First-principles data

Q: What does PBEsol give for cubic YHfPtPd (F-43m) (remark: without LO-TO splitting)?
A: The maximum zone-center phonon frequency (no LO-TO splitting) is 180 1/cm.

Q: What does PBEsol give for tetragonal Pb4CaTe5 (I4/mmm) (remark: without LO-TO splitting)?
A: The maximum zone-center phonon frequency (no LO-TO splitting) is 163 1/cm.

Q: What does PBEsol give for CsCl-type cesium bromide (remark: without LO-TO splitting)?
A: The maximum zone-center phonon frequency (no LO-TO splitting) is 69 1/cm.
Experiment gives it a highest zone-centre phonon of 76.39 cm⁻¹ (measured phonon dispersion).

Task: estimate the LDA result for ZrIn3 (I4/mmm) (remark: without LO-TO splitting).
Answer: maximum zone-center phonon frequency (no LO-TO splitting) 191 1/cm

Q: What does LDA give for SnCdTe2 (P3m1) (+3% biaxial strain in the (0001) plane) (remark: without LO-TO splitting)?
A: The maximum zone-center phonon frequency (no LO-TO splitting) is 174 1/cm.

Q: What does PBEsol give for rhombohedral CoCr2SnO6 (R3) (remark: without LO-TO splitting)?
A: The maximum zone-center phonon frequency (no LO-TO splitting) is 595 1/cm.

Q: What does PET-OMat-S (machine-learned potential) give for HgP2 (Pna21) (remark: without LO-TO splitting)?
A: The maximum zone-center phonon frequency (no LO-TO splitting) is 445 1/cm.

Q: What does r2SCAN give for monoclinic MgBe2SeS2 (Cc) (+2.4% uniaxial deformation along [001]) (remark: without LO-TO splitting)?
A: The maximum zone-center phonon frequency (no LO-TO splitting) is 548 1/cm.